DFT results

crystal; symmetry; case; method; remark; result; experimental value
chalcopyrite lithium indium disulfide; -; -; DFT-PBEsol; -; volume 22.4 Å³ per atom; LiInS2 (Pna21): volume = 22.43 Å³/atom (diffraction)
ZrTa2SiC2; P6_3mc, no. 186; -; DFT (LDA); -; density of states within about 0.4 eV of the Fermi level 0.366 states/eV per atom; -
Ba2HfTiRh2Sb4; C222, no. 21; -; DFT-PBEsol; -; volume 25.6 Å³ per atom; -
Ba2AuAs; Fm-3m; -; PET-OMAD-S (machine-learned potential); -; bulk modulus 39 GPa; -
ZnInGaTe3S; P1, no. 1; -; hybrid DFT (HSE06); -; formation energy -0.56 eV per atom; -
Ta-Au compound TaAu5; P4/mmm, no. 123; -; WC; -; density of states within about 0.2 eV of the Fermi level 0.460 states/eV per atom; -
Gd-Ir compound GdIr; P6_3/mmc, no. 194; -; hybrid DFT (HSE06); -; volume 22.9 Å³ per atom; -
MgZn2Se2Te; P3m1, no. 156; -; LC-ωPBE; -; theoretical band gap 6.06 eV; -
La2Mn2O3S2; I4/mmm; -; optB86b-vdW; -; largest spin moment on one atom 4.121 μB; -
H5NCl2; Imm2, no. 44; -; mTASK; -; theoretical smallest direct gap 8.762 eV; -
aluminum rhodium hydride AlRhH6; R-3m, no. 166; -; revTPSS; -; volume 6.7 Å³ per atom; -
Sr3PbSe4; P4/mmm; +0.5% biaxial strain in the (001) plane; DFT-PBEsol; -; "energy relative to the unstrained cell 0.560 meV/atom; mean in-plane stress, positive in tension 0.602 GPa"; -
NaLaLiInCl6; R3, no. 146; -; r2SCAN+rVV10; -; formation energy -2.10 eV per atom; -
Cu2InGaTe4; I-42m; +0.5% biaxial strain in the (001) plane; DFT (r2SCAN); -; "energy relative to the unstrained cell 0.298 meV/atom; mean in-plane stress, positive in tension 0.330 GPa"; -
copper cadmium aluminum sulfide CuCdAlS3; Cm, no. 8; under biaxial strain of +1% in the (001) plane; DSH; -; theoretical smallest direct gap 2.656 eV; -
calcium magnesium selenide CaMg7Se8; F-43m, no. 216; -; GW (G₀W₀@r2SCAN); -; theoretical band gap 4.27 eV; -
Nb-Mn compound Nb5Mn; Cmmm, no. 65; -; HSE12+SOC; doubtful: it relaxed to a cell whose proportions differ from the given one's by over 8%; volume 16.7 Å³ per atom; -
Hf-Mn-Ir compound Hf2Mn3Ir; R-3m, no. 166; under biaxial strain of -3% in the (11-20) plane; DFT-PBEsol; "not the ground state; doubtful"; volume 14.0 Å³ per atom; -
Cs3RbAu2HCl; Pm, no. 6; -; hybrid DFT (HSE06); -; volume 43.7 Å³ per atom; -
CsRbNaAlH6; F-43m, no. 216; under biaxial strain of +1% in the (001) plane; HISS; -; theoretical smallest direct gap 4.099 eV; -
MgHg3TeSe3; Cm; -; DFT (LDA); -; volume 29.0 Å³ per atom; -
RbAgTe; P63/mmc; -; SevenNet-l3i5 (machine-learned potential); -; formation energy -0.65 eV per atom; -
Al5NP3As; R3m, no. 160; -; MS0; -; hole mass (harmonic mean over directions) 0.380 m_e; -
sodium lithium strontium telluride NaLi3Sr2Te4; Cm, no. 8; -; PET-MAD-S 1.6 (machine-learned potential); -; bulk modulus 30 GPa; -